Simulation summary

## tetragonal ordered Mo0.5W0.5O3 (space group P4mm), uniaxial ε_[110] = -2.4%, ε⊥ = 0
DFT-PBEsol results
uniaxial stress (tension positive): -13.04 GPa

## hexagonal CsTmS2 (space group P63/mmc)
HSE12s results
maximum atom-resolved spin moment: 1.971 Bohr magnetons

## tetragonal Ba2InO4 (space group I4/mmm)
DFT (LDA) results
remark: doubtful: it includes the strain energy of another functional's geometry
formation enthalpy: -2.41 eV per atom

## monoclinic In3GaAl2As6 (space group Cm), (001)-plane biaxial strain: +2.4%, cell clamped out of plane
DFT-r2SCAN results
calculated band-gap energy: 0.56 eV

## L10 VPt
r2SCAN+SOC results
mean density of states in a window of roughly ±0.2 eV centred on EF: 0.637 states/eV per atom
Fermi-surface average of vF: 4.785 10⁵ m/s

## tetragonal Sr5Bi2OSe (space group P4/mmm)
DFT-r2SCAN results
elastic stiffness coefficient c13: 21.06 GPa
elastic stiffness coefficient c33: 80.71 GPa
elastic stiffness coefficient c44: 23.32 GPa
ν (Hill average): 0.226
longitudinal wave speed cL in a polycrystal: 3.786 km/s
shear sound speed (polycrystalline): 2.253 km/s

## Nb2Sn3Ge (space group Fdd2), +2.4% uniaxial strain along [001], other dimensions held
DFT-r2SCAN results
mean density of states in a window of roughly ±0.4 eV centred on EF: 0.501 states/eV per atom
strain energy Es: 6.797 meV/atom
uniaxial stress (tension positive): 3.861 GPa

## tetragonal HfZrPt12In2 (space group I4/mmm), (110) biaxial strain, ε = +4.5%
DFT-r2SCAN results
mean atomic volume: 16.7 Å³ per atom

## high quartz (silica), +1.2% [0001] uniaxial strain
DFT-PBEsol results
calculated band-gap energy: 5.51 eV
measured: unstrained SiO2 (P3221): optical gap = 9.65 eV (low-loss EELS onset)

## ilmenite-type lithium niobate (space group R-3), under +1.8% shear between [1-100] and [0001]
DFT-r2SCAN results
calculated band-gap energy: 4.38 eV
measured: unstrained LiNbO3 (R3c): band gap = 4.0 eV (approximate)

## tetragonal CrPt2Ag (space group P4/mmm)
DFT-r2SCAN results
length of lattice vector a: 2.796 angstrom
c: 7.786 angstrom
density ρ: 15.01 g/cm^3
mean nearest-neighbour distance: 2.690 angstrom

## Hf3ZrFe8 (space group R3m)
PET-OMat-S (machine-learned potential) results
mean atomic volume: 14.1 Å³ per atom

## WSSe (space group P3m1), P3m1 order with 20% unlike pairs
rev-vdW-DF2 results
formation enthalpy: -0.75 eV per atom

## rhombohedral arsenic trichloride (space group R-3), under 6 GPa pressure
HSE06+D3 results
mean atomic volume: 22.5 Å³ per atom

## tetragonal V2Se (space group P4/nmm), +1.6% [001] uniaxial strain
HSE06+D3(BJ) results
calculated band-gap energy: 0.00 eV

## NaBiAg2Cl6 (space group R3), at 6 GPa
DFT-HSE06 results
calculated band-gap energy: 4.18 eV